HSE06 gives HfNi4Au (F-43m) a ΔE_f of -0.35 eV atom⁻¹.
In the lab, unstrained Cu2ZnSnS4 (I-4) shows a volume of 20.02 Å³/atom (293 K, diffraction). PBEsol gives Cu2ZnSnS4 (I-4) (-3% uniaxial strain along [001]) a volume of 19.3 A^3/atom.
Experimentally, unstrained Ag (Fm-3m) has a plasma energy of 8.81 eV. r²SCAN gives face-centered cubic silver (-1% strain applied along the [110] axis) a density of states N(E) averaged over approximately E_F ± 0.2 eV of 0.257 states/eV per atom, an average Fermi velocity of 14.75 10⁵ m/s, a Drude ħω_p (rms average over x, y and z) of 9.366 eV, a direction-averaged ρλ of 8.485 10⁻¹⁶ Ω m², a strain energy of 0.328 meV atom⁻¹ and an axial stress under uniaxial loading (tensile positive) of -0.788 GPa.
SOGGA predicts that ordered InP0.75Sb0.25 (Amm2) has a lowest optical-branch frequency at the BZ center (negative for an imaginary mode) of 32.28 1/cm.
PET-MAD-S 1.6 (machine-learned potential) gives Pt2ScLa (Amm2) (remark: without LO-TO splitting) a highest-frequency Γ mode without LO–TO splitting of 176 1/cm.
Experimentally, unstrained NbAs2 (C2/m) has a band gap of 0 eV (a metal, no gap). HSE06 predicts that NbAs2 (C2/m) (+0.5% biaxial strain in the (001) plane) has a calculated VBM–CBM gap of 0.00 eV.
rVV10 predicts that Cd3Sn2S2Te3 (R-3m) (remark: doubtful: it includes the strain energy of another functional's geometry) has a ΔE_f of -0.35 eV atom⁻¹.
Measurements on PbO (P4/nmm) find a volume of 19.64 Å³/atom (diffraction). PBEsol predicts that PbO (Imm2) has a volume of 19.2 A^3/atom.
Experiment gives ZnTe (cubic, F-43m) at ambient pressure a band gap of 2.25 eV (300 K). HSE06 gives sphalerite zinc telluride (4 GPa) a calculated smallest direct gap of 2.603 eV.
PET-MAD-S 1.6 (machine-learned potential) gives Sc2InAl2N5 (R-3m) a polycrystalline shear modulus in the Voigt-Reuss-Hill approximation of 151.6 GPa, an E_VRH of 370.1 GPa, an elastic tensor component C11 of 438.5 GPa, an elastic tensor component C12 of 130.5 GPa, an elastic tensor component C13 of 89.57 GPa and an elastic tensor component C33 of 491.9 GPa.
rMS-RPBEl predicts that Cs2SeF2Br2Cl2 (Fmmm) has a ΔE_f of -1.38 eV atom⁻¹.
r²SCAN gives Ga2Se2Te (I41md) (ε_biax = +3% in the (100) plane) (remark: without LO-TO splitting) a highest-frequency Γ mode without LO–TO splitting of 279 1/cm.
r²SCAN predicts that WMo2 (P4/mmm) has a ρ of 13.23 g/cc, a mean nearest-neighbour (NN) spacing of 2.733 Å, a lattice parameter a of 3.156 Å, a lattice parameter c of 9.470 Å and a mean distance between the tungsten site and the 8 closest atoms of 2.735 Å.
HSE06 gives AgNi2Cr (P4/mmm) (10 GPa) a volume of 11.7 A^3/atom.
SevenNet-0 (machine-learned potential) gives Au5Lu (F-43m) (remark: without LO-TO splitting) a highest-frequency Γ mode without LO–TO splitting of 226 1/cm.
HISS predicts that AlRh2Cd (Fm-3m) (in the unit cell of CdRh2In) has a density of states N(E) averaged over approximately E_F ± 0.2 eV of 0.267 states/eV per atom and an average Fermi velocity of 8.710 10⁵ m/s.
PET-MAD-S 1.6 (machine-learned potential) gives CsClF2 (Pnnm) a volume of 26.3 A^3/atom.
DD-r²SCANH predicts that ordered Mg0.25Cd0.75Se (P-43m) has a calculated smallest direct gap of 2.516 eV.
HISS predicts that LiNaK2SSe (Pmm2) has a calculated VBM–CBM gap of 3.93 eV.
r²SCAN+D3(BJ) predicts that PbZr2GeS6Se2 (Cm) has a ρ of 4.753 g/cc, a mean nearest-neighbour (NN) spacing of 2.387 Å, a lattice parameter a of 14.25 Å, a lattice constant b of 3.684 Å, a lattice parameter c of 10.82 Å and a β (conventional cell) of 90.40 degrees.
HSE06 gives AlCrMnB2 (C2/m) a volume of 8.9 A^3/atom.
HSE06 predicts that Pb5SeTe4 (C2/m) (+2% biaxial strain in the (010) plane) has a calculated VBM–CBM gap of 0.96 eV.
HSE06 predicts that AlIn2Ir3 (P4/mmm) has a lowest optical-branch frequency at the BZ center (negative for an imaginary mode) of 64.05 1/cm.
HSE06 gives ZnSnO3 (Amm2) a ΔE_f of -1.35 eV atom⁻¹.
HSE06 predicts that AlYLi2Se2S2 (C2) (remark: without LO-TO splitting) has a highest-frequency Γ mode without LO–TO splitting of 423 1/cm.
rSCAN gives Cu5IrTi2 (C222) a density of states N(E) averaged over approximately E_F ± 0.2 eV of 0.492 states/eV per atom.
PBE0+SOC predicts that Rb2Ga2SeTe3 (C2) has a calculated VBM–CBM gap of 2.76 eV.
r²SCAN gives TiTaWAl (P4mm) a ρλ figure of merit for basal-plane transport of 16.84 10⁻¹⁶ Ω m² and a ρλ product along [001] of 23.11 10⁻¹⁶ Ω m².
HSE06 gives Y4BNS2 (P2/m) a calculated VBM–CBM gap of 0.00 eV.
PBEsol predicts that Ru3PtAl4 (Pmmm) has a density of states N(E) averaged over approximately E_F ± 0.2 eV of 0.551 states/eV per atom, a polycrystalline shear modulus in the Voigt-Reuss-Hill approximation of 114.6 GPa, an E_VRH of 292.5 GPa, a Poisson's ratio (Voigt–Reuss–Hill average) of 0.277, a longitudinal sound speed in the polycrystalline material of 6.273 km s⁻¹ and a transverse acoustic velocity v_T in polycrystalline form of 3.486 km s⁻¹.
SevenNet-0 (machine-learned potential) gives Mg3Cd (Fm-3m) (remark: without LO-TO splitting) a highest-frequency Γ mode without LO–TO splitting of 195 1/cm.
PET-MAD-S 1.6 (machine-learned potential) predicts that AlGa5N4As2 (P3m1) has a lowest optical-branch frequency at the BZ center (negative for an imaginary mode) of 47.32 1/cm.